{"compound": "Zr5TaSi4", "space_group": "P4/m", "system": "neutral Si interstitial, 30-atom cell", "method": "r²SCAN+SOC", "near-Fermi-level density of states (DOS, window half-width ≈ 0.4 eV) [states/eV per atom]": 0.476}
{"compound": "FeSn", "system": "(10-11) film, around 8 Å in thickness", "method": "r²SCAN", "remark": "doubtful", "work function [eV]": 4.49}
{"compound": "HfZr4Zn3", "space_group": "P4/mmm", "method": "LDA", "near-Fermi-level density of states (DOS, window half-width ≈ 0.4 eV) [states/eV per atom]": 0.823}
{"compound": "ordered Hf0.25Ti0.75Zr2N", "space_group": "No. 12", "method": "r²SCAN", "near-Fermi-level density of states (DOS, window half-width ≈ 0.4 eV) [states/eV per atom]": 0.634, "mixing energy relative to HfZr2N and TiZr2N in the Immm structure [meV/atom]": 7.109}
{"compound": "Ti6O7", "space_group": "No. 12", "method": "r²SCAN", "a [Å]": 9.878, "lattice parameter b [Å]": 5.817, "lattice constant c [Å]": 5.065}
{"compound": "W2Ir3Co3", "space_group": "No. 38", "system": "substitutional Ni on the Ir site (site 1 of 2), on 1 of 12 sublattice sites", "method": "r²SCAN", "near-Fermi-level density of states (DOS, window half-width ≈ 0.4 eV) [states/eV per atom]": 0.544, "electron spin polarization in an energy window around E_F [%]": 8.28, "total spin moment m_s of the cell [Bohr magnetons]": 12.22, "highest spin magnetic moment among all atomic sites [Bohr magnetons]": 1.481}
{"compound": "RuNiGeSi", "space_group": "P21", "system": "(001) surface, 9.3 Å film", "method": "r²SCAN", "work function [eV]": 4.47}
{"compound": "Mo7Ag", "space_group": "No. 12", "system": "neutral Mo-on-Ag antisite defect, supercell of 32 atoms", "method": "r²SCAN", "largest atomic shift in the host crystal [Å]": 0.062}
{"compound": "ZnGaAlS4", "space_group": "No. 82", "system": "substitutional Au on the Zn site, on 1 of 5 sublattice sites", "method": "HSE", "calculated max. energy gap near E_F [eV]": 2.376, "calculated HOMO-LUMO energy gap ΔE_HL [eV]": 0.724, "total spin moment m_s of the cell [Bohr magnetons]": 1, "highest spin magnetic moment among all atomic sites [Bohr magnetons]": 0.303}
{"compound": "Cd5ZnS6", "space_group": "No. 6", "system": "neutral S vacancy (site 4 of 6), 24-atom supercell, elemental reference states", "method": "LDA", "remark": "doubtful: it includes the strain energy of another functional's geometry", "E_f [eV]": 3.19}
{"compound": "Y4AsTe3", "space_group": "Cmmm", "method": "HSE", "near-Fermi-level density of states (DOS, window half-width ≈ 0.4 eV) [states/eV per atom]": 0.371}
{"compound": "HgSiO3", "space_group": "R-3c", "method": "HSE", "median of the optical transition energies [eV]": 12.03}
{"compound": "TlNi3O6(100) slab", "space_group": "No. 12", "system": "9.4-Å-thick slab", "method": "GGA-PBEsol", "surface energy [J/m²]": 0.86}
{"compound": "Fe3Pt", "space_group": "P63/mmc", "system": "(0001) surface, 14.9 Å film", "method": "GGA-PBEsol", "net magnetization [μ_B/atom]": 2.06}
{"compound": "Mg4Pd3", "space_group": "No. 148", "system": "substitutional Li on the Pd site, on 1 of 12 sublattice sites", "method": "LDA", "remark": "doubtful: it includes the strain energy of another functional's geometry", "substitution energy [eV]": 1.08}
{"compound": "La2AsSe(001) slab", "space_group": "No. 141", "system": "9.1-Å-thick slab", "method": "HSE", "calculated band gap [eV]": 0.00}
{"compound": "In3Ga5NAs7", "space_group": "P1", "method": "PET-OMat-S (machine-learned potential)", "E_f [eV/atom]": -0.07}
{"compound": "CoNi5", "space_group": "No. 187", "method": "MEAM (force field)", "isotropic shear modulus μ (Hill approximation) [GPa]": 93.70, "Young's modulus E in the Hill approximation [GPa]": 242.7, "elastic constant C11 [GPa]": 337.7, "elastic constant C12 [GPa]": 142.5, "elastic constant C13 [GPa]": 111.9, "elastic constant C33 [GPa]": 368.1}
{"compound": "AgCuIn2Se4(100) slab", "space_group": "No. 121", "system": "5.9-Å-thick slab", "method": "HSEsol", "calculated band gap [eV]": 1.25, "lab value": "AgCuIn2Se4 (alloy, I-42d): band gap = 1.14 eV (film, optical absorption)"}
{"compound": "ordered Ga0.75Al0.25P0.5As0.5", "space_group": "No. 38", "system": "neutral P vacancy (next to 4 Ga), 32-atom supercell, elemental reference states", "method": "HSE", "remark": "doubtful: it includes the strain energy of another functional's geometry", "E_f [eV]": 3.93}
{"compound": "AlGa3N3P", "space_group": "No. 6", "method": "r²SCAN", "E_f [eV/atom]": -0.60}
{"compound": "α-ZrI2", "space_group": "No. 11", "system": "sheet, 2-layer slab", "method": "r²SCAN+D3(BJ)", "E_vac − E_CBM [eV]": 3.78}
{"compound": "Zr4SiC2P(11-20) slab", "space_group": "No. 187", "system": "5.0-Å-thick slab", "method": "HSE12", "remark": "doubtful: it includes the strain energy of another functional's geometry", "surface energy [J/m²]": 2.25}
{"compound": "TaWMo2C4", "space_group": "P3m1", "method": "HSE", "calculated band gap [eV]": 0.00}
{"compound": "Np", "space_group": "Pnma", "system": "(001) surface, 3.5 Å film", "method": "HSE", "remark": "doubtful: it includes the strain energy of another functional's geometry", "surface energy [J/m²]": 2.14}
{"compound": "CoPdNi(100) slab", "space_group": "No. 12", "system": "21.3-Å-thick slab", "method": "HISS", "near-Fermi-level density of states (DOS, window half-width ≈ 0.2 eV) [states/eV per atom]": 0.258, "electron spin polarization in an energy window around E_F [%]": -20.66, "highest spin magnetic moment among all atomic sites [Bohr magnetons]": 2.361}
{"compound": "WCr3(110) slab", "space_group": "No. 225", "system": "8.2-Å-thick slab", "method": "PBEsol+DMFT", "max. long-lived d moment (PM state) [Bohr magnetons]": 0.520, "largest instantaneous d-shell magnetic moment [Bohr magnetons]": 2.202, "quasi-particle mass in units of the bare band mass": 1.335}
{"compound": "ordered Mg0.25Cd0.5Hg0.25Te", "space_group": "No. 156", "system": "neutral Te vacancy (next to 1 Hg and 3 Mg), supercell of 32 atoms", "method": "r²SCAN", "average outward relaxation of the first-neighbor shell around the defect [Å]": -0.211, "largest atomic shift in the host crystal [Å]": 1.918}
{"compound": "LiTcF6", "space_group": "No. 225", "method": "r²SCAN+rVV10", "near-Fermi-level density of states (DOS, window half-width ≈ 0.4 eV) [states/eV per atom]": 0.993}
{"compound": "In3GaSb4", "space_group": "Pm-3m", "method": "SevenNet-0 (machine-learned potential)", "isotropic shear modulus μ (Hill approximation) [GPa]": 17.82, "Young's modulus E in the Hill approximation [GPa]": 47.53, "highest Gamma-point phonon wavenumber of the calculated cell [cm-1]": 111.3, "isotropic Poisson ratio (VRH)": 0.334, "longitudinal sound velocity v_l (polycrystalline) [km s⁻¹]": 3.267, "polycrystalline transverse sound velocity [km s⁻¹]": 1.631}
{"compound": "Fe2Pd4Ni5", "space_group": "No. 12", "method": "optPBE-vdW", "net magnetization [μ_B/atom]": 0.92}
{"compound": "LaTiNO2", "space_group": "No. 1", "system": "substitutional As on the O site (site 6 of 8), x_As = 6.25%", "method": "r²SCAN", "total spin moment m_s of the cell [Bohr magnetons]": 1, "highest spin magnetic moment among all atomic sites [Bohr magnetons]": 0.272}